DFT results

r²SCAN run on TiNb2N3 (space group P4/mmm) finished: atomic volume = 10 Å3/atom
PBEsol run on Mo (space group Im-3m) finished: stiffness matrix element C44 = 110.1 GPa, polycrystalline Poisson's ratio ν (Hill average) = 0.301, longitudinal sound speed in the polycrystalline material = 6.611 km/s, isotropic aggregate V_S = 3.526 km/s, Debye temperature from elastic constants = 472.2 K; vs experimental value: C44 = 110 GPa (single crystal, 293 K, ultrasonic), Poisson's ratio = 0.32 (bcc, 298 K), longitudinal speed of sound = 6.37 km/s (bcc, at 2.25 MHz), transverse speed of sound = 3350 m/s (bcc), Debye temperature = 380 K (approximate value)
BLYP run on anatase-type ZrO2 (space group I41/amd) finished: atomic volume = 15 Å3/atom; vs experimental value: ZrO2 (P21/c): volume = 11.73 Å³/atom (298 K, diffraction)
PBE run on disodium peroxide (NaO) (space group Immm), -3.6% isotropic strain within the (010) plane finished: direction-averaged hole mass m_h (harmonic mean) = 2.725 m₀, strain energy per atom = 11.96 meV/atom, mean in-plane stress σ_∥ (positive = tensile) = -3.858 GPa
PBE0 run on cubic PbHfO3 (space group Pm-3m) finished: calculated energy gap = 4.2 eV; vs experimental value: PbHfO3 (perovskite, Pbam): band gap = 3.4 eV (optical measurement)
PBEsol run on matlockite (PbFCl), pressure: 2 GPa finished: lattice parameter along the a axis = 4.029 Å, cell length c = 7.090 Å, mass density = 7.551 g/cm3, average nearest-neighbor distance ⟨d_NN⟩ = 2.679 Å, shortest Pb–neighbor distance in the first coordination shell = 2.504 Å, maximum first-shell bond length around lead = 2.504 Å; vs experimental value: PbFCl (P4/nmm) at ambient pressure: a = 4.106, c = 7.226 Å (diffraction); PbFCl (tetragonal, P4/nmm) at ambient pressure: density = 7.05 g/cm³ (298 K)
PBEsol run on SnZrSe2Te2, sheet finished: WF = 5.6 eV
HSE06@PBE run on Ruddlesden-Popper dibarium stannate, +1.5% isotropic strain within the (001) plane finished: calculated smallest valence-to-conduction band gap at the same k-point = 4.568 eV
PBEsol run on ScIn2GaO6 (space group R3) finished: calculated energy gap = 2.1 eV
r²SCAN+SOC run on ferroelectric lithium metatantalate (space group R3c), under uniaxial strain of -0.8% in the [0001] direction finished: atomic volume = 10 Å3/atom; vs experimental value: unstrained LiTaO3 (R3c): volume = 10.57 Å³/atom (293 K, diffraction)
PET-OMat-S (machine-learned potential) run on Li2Sn2C3 (space group R3m), at 4 GPa finished: atomic volume = 14 Å3/atom
PBEsol run on zinc metasilicate (ZnSiO3) (space group R3c) finished: atomic volume = 8 Å3/atom; vs experimental value: ZnSiO3 (C2/c): volume = 11.05 Å³/atom (diffraction)
PET-OMat-S (machine-learned potential) run on Mo3Ru5 (space group Pmm2), -1.5% isotropic strain within the (001) plane finished: strain energy per atom = 9.463 meV/atom, mean in-plane stress σ_∥ (positive = tensile) = -6.862 GPa
PBEsol run on Hf2TaNbC4 (space group C2/m) finished: atomic volume = 12 Å3/atom
PBEsol run on LiCoPO4 (space group I-4) finished: formation energy from the elements = -1.9 eV/atom
SevenNet-l3i5 (machine-learned potential) run on face-centered cubic thorium, initial symmetry I4/mmm finished: incompressibility = 57 GPa; vs experimental value: bulk modulus = 54 GPa (isothermal, piston-cylinder compression)
MACE-MPA-0+D3(BJ) (machine-learned potential) run on β-silver monoiodide finished: stiffness matrix element C44 = 3.39 GPa, polycrystalline Poisson's ratio ν (Hill average) = 0.434, longitudinal sound speed in the polycrystalline material = 2.509 km/s, isotropic aggregate V_S = 0.859 km/s, Debye temperature from elastic constants = 89.33 K; vs experimental value: C44 = 3.73 GPa (β, single crystal, 298 K, constant electric field), Poisson's ratio = 0.413 (wurtzite, 298 K, Hill average of measured single-crystal constants, ultrasonic pulse), Debye temperature = 116 K (β, single crystal); AgI (phase not stated): longitudinal speed of sound = 2.29 km/s (298 K), transverse speed of sound = 0.88 km/s (298 K)
WC run on BiPd (space group P63/mmc) finished: DOS near E_F (about ±0.2 eV) = 0.491 states/eV per atom, average v_F = 8.469 10⁵ m/s
r²SCAN run on ScP2S4I (space group P4/mmm), pressure: 6 GPa finished: lattice parameter along the a axis = 4.378 Å, cell length c = 9.299 Å, mass density = 3.374 g/cm3, average nearest-neighbor distance ⟨d_NN⟩ = 2.344 Å, shortest S–neighbor distance in the first coordination shell = 2.247 Å, maximum first-shell bond length around sulfur = 2.247 Å
r²SCAN run on KCdI3 (space group Pm-3m) finished: calculated smallest valence-to-conduction band gap at the same k-point = 0.673 eV
PBEsol run on SnPb2S3 (space group Immm), +4.5% biaxial strain in the (001) plane, other dimensions held finished: calculated energy gap = 0.0 eV
PBEsol run on HfSi2Ge3 (space group Cm) finished: formation energy from the elements = 0.0 eV/atom
PBEsol run on SnZnS2 (space group P4/mmm) finished: atomic volume = 20 Å3/atom
MACE-MPA-0 (machine-learned potential) run on molybdenum monophosphide (MoP) (space group Fm-3m) finished: formation energy from the elements = 0.0 eV/atom
PBE run on Sn5Ge7 (space group P3) finished: DOS near E_F (about ±0.4 eV) = 0.125 states/eV per atom
PBE run on PbVO2Se (space group P4/mmm) finished: mass density = 7.594 g/cm3, average nearest-neighbor distance ⟨d_NN⟩ = 2.262 Å, lattice parameter along the a axis = 3.955 Å, cell length c = 5.159 Å, mean bond length between the V site and its 4 nearest neighbours = 1.978 Å
PBE run on InAgTe2 (space group P-42_1m) finished: calculated energy gap = 0.0 eV; vs experimental value: InAgTe2 (chalcopyrite, I-42d): band gap = 0.96 eV
PBE run on Sb2AsPO10 (space group C2), under uniaxial strain of -0.75% in the [001] direction finished: electron band mass = 0.53 m₀
revPBE run on FeNiBAs (space group Pm), pressure: 6 GPa finished: magnetic moment per atom = 0.2 Bohr magnetons per atom
rVV10 run on Ge2Si (space group I4/mmm) finished: calculated energy gap = 0.0 eV
PBEsol run on wurtzite aluminium arsenide finished: longitudinal sound speed in the polycrystalline material = 5.771 km/s, isotropic aggregate V_S = 3.204 km/s, Debye temperature from elastic constants = 373.9 K; vs experimental value: AlAs (F-43m): longitudinal speed of sound = 5.7 km/s (approximate, derived from GaAs/AlAs superlattice line frequencies with elastic model, along growth axis, Raman folded acoustic phonons), Debye temperature = 416 K (single crystal)
GW (G0W0 from PBE) run on tetragonal BaO2 (space group I4/mmm) finished: calculated smallest valence-to-conduction band gap at the same k-point = 4.005 eV